Within PBEsol, CaFe2O4 [Cmcm] is found to have a maximum first-shell bond length around oxygen of 2.087 Å. sphalerite (zinc sulphide) (biaxially strained by -1.2% in the (001) plane) was studied in PET-OMat-S (machine-learned potential), where its strain-induced change in total energy equals 1.664 meV/atom and its direction-averaged in-plane stress σ_ip (positive for tension) equals -1.115 GPa. HfPdSi [Pnma] was studied in CHGNet 0.3.0 (machine-learned potential), where its volume equals 16 Å³/atom. Measurements on it find a volume of 16.05 Å³/atom (diffraction). Cd2LiGe [F-43m] (lattice parameters set to Mg2LiGe values) was studied in r2SCAN, where its average nearest-neighbor distance equals 2.886 Å and its mean distance d_avg of the 8 nearest atoms from the Cd site equals 2.886 Å. Within r2SCAN, In2AlAs3 [I-4m2] is found to have an elastic modulus C33 of 92.61 GPa, an elastic modulus C44 of 43.55 GPa, a VRH Poisson's ratio of 0.277, a hardness (Vickers, empirical estimate) of 5.059 GPa, a longitudinal wave velocity of the polycrystalline aggregate of 4.642 km/s and an isotropic aggregate V_S of 2.579 km/s. Within PET-MAD-S 1.6+D3(BJ) (machine-learned potential), LiGaAsCl [I212121] (-2% biaxial strain in the (010) plane) is found to have a strain-induced change in total energy of 2.924 meV/atom and a direction-averaged in-plane stress σ_ip (positive for tension) of -1.103 GPa. ordered CdS0.25Te0.5Se0.25 [Pmm2] was studied in MACE-MPA-0 (machine-learned potential), where its formation energy from the elements equals -0.5 eV/atom. germanium monosulfide [P6_3mc] was studied in LDA, where its theoretical band gap equals 0.0 eV. When GeS (phase not stated) is measured, the band gap is 1.65 eV (indirect, bulk). Within LDA, ordered Ca0.5Sr0.5TiO3 [Amm2] is found to have a CBM effective mass of 0.55 m0. ordered LiCl0.75Br0.25 [R-3m] (at p = 4 GPa) was studied in HSE06, where its theoretical E_g (direct) equals 6.728 eV. γ-silicon nitride (at p = 4 GPa) was studied in GFN1-xTB (tight binding), where its direction-averaged hole mass m_h (harmonic mean) equals 0.902 m0. Within r2SCAN, CeHf3Si4 [Pm] (uniaxial strain ∥ [100]: +0.5%) (remark: doubtful) is found to have a density of states N(E) averaged over approximately E_F ± 0.2 eV of 0.573 states/eV per atom.